We ran DFT (PBEsol) on Ti5Pd (Cmmm) (+1% uniaxial strain along [100]) and found that its volume is 16.0 Å³ per atom. We ran HISS on aluminium selenide (Al$_2$Se$_3$) (I4$_1$md) and found that its volume is 27.7 Å³ per atom. In experiments on Al2Se3 (Cc), the volume is 24.63 Å³/atom (diffraction).